| Crystal | Symmetry | Case | Method | Remark | Result | observed |
|---|---|---|---|---|---|---|
| Bi3S4 | No. 166 | atomically thin sheet, 2L | DFT-LDA | doubtful | work function 5.09 eV | - |
| GeMo4Si2V | No. 140 | (101) surface plane, film thickness 10.8 Å | r²SCAN | - | work function 4.35 eV | - |
| BaFLaS2 | No. 129 | - | MS0 | doubtful: it includes the strain energy of another functional's geometry | formation energy -2.82 eV/atom | - |
| AgInSeTe | No. 4 | - | DFT-LDA | - | calculated band gap 0.00 eV | - |
| Ag6CsRbS3Te | No. 8 | - | GGA-PBEsol | - | formation energy -0.38 eV/atom | - |
| MgBi2 | C2/m | (100) surface, 10.2 Å film | rVV10 | doubtful: it includes the strain energy of another functional's geometry | surface energy 0.43 J/m2 | - |
| GeHgSe | No. 31 | - | r²SCAN | doubtful: it relaxed to a cell whose proportions differ from the given one's by over 8%; without LO-TO splitting | highest zone-center phonon 227 cm-1 | - |
| Cr3HfN2Zn2 | No. 8 | - | MACE-MPA-0 (machine-learned potential) | - | bulk modulus 133 GPa | - |
| Fe5Co6Ga | Immm | neutral Fe-on-Co antisite (next to 6 Co, 6 Fe and 2 Ga), 24-atom cell | r²SCAN | - | mean outward shift of the defect site's first shell of neighbours 0.001 Å; largest shift of a host atom 0.013 Å | - |
| Al3NiRh2 | No. 123 | neutral Al monovacancy (8-fold site), 24-atom supercell, referenced to the pure elements | PET-OMat-S (machine-learned potential) | - | formation energy 2.31 eV | - |
| AlGeO3 | No. 162 | - | HSE06+BSE | - | refractive index at 589 nm with excitons 1.945 | - |
| CoFe2NSn | No. 123 | neutral Co monovacancy, 30-atom host supercell | r²SCAN | - | mean outward shift of the defect site's first shell of neighbours 0.130 Å; largest shift of a host atom 0.130 Å | - |
| NbPTi2 | No. 63 | - | MACE-MPA-0 (machine-learned potential) | - | elastic Debye temperature 453.5 K | - |
| wurtzite-kesterite Ag2S4SiZn | - | S-site O (site 2 of 4), 1-in-16 replacement | HSE | - | substitution energy -1.59 eV | - |
| H4La2Po | No. 166 | neutral interstitial Cu, 49-atom supercell, referenced to the pure elements | HSE | doubtful: it includes the strain energy of another functional's geometry | formation energy 1.47 eV | - |
| CrIr | No. 123 | (110) surface plane, film thickness 16.8 Å | GGA-PBEsol | doubtful | spin polarisation near the Fermi level 6.48 %; largest spin moment on one atom 2.086 μB | - |
| Ag9LaZn3 | No. 2 | neutral Zn-on-Ag antisite (14-fold site), 26-atom host supercell | HSE | - | density of states within about 0.4 eV of the Fermi level 0.342 states/eV per atom | - |
| Pd7Y | No. 225 | Y-site La, 1-in-4 replacement | r²SCAN | - | density of states within about 0.4 eV of the Fermi level 1.024 states/eV per atom | - |
| Al2Ni4SnY | No. 12 | - | BEEF-vdW | - | volume 15.9 Å³/atom | - |
| Cd2MgTe4Zn | No. 160 | Te-site Sb (next to 1 Cd and 3 Zn), 1-in-16 replacement | GGA-PBEsol | doubtful | net spin moment of the cell 0.443 μB; largest spin moment on one atom 0.064 μB | - |
| AuIrLa3 | No. 63 | neutral Ir monovacancy, 30-atom supercell, referenced to the pure elements | SevenNet-l3i5 (machine-learned potential) | - | formation energy 1.89 eV | - |
| Cu2Ga2InMg7 | No. 1 | dopant pair: middle | PET-OMat-S (machine-learned potential) | - | interaction energy of the pair (negative for attraction) -0.063 eV | - |
| Al2BaGe2 | No. 139 | - | GGA-PBEsol | - | lattice constant a 4.264 Å; lattice constant c 12.49 Å | a = 4.185, c = 13.453 Å (diffraction) |
| Na2ThAs2 | P-3m1 | neutral Th vacancy, 45-atom cell | TASK | - | net spin moment of the cell 4 μB; largest spin moment on one atom 0.257 μB | - |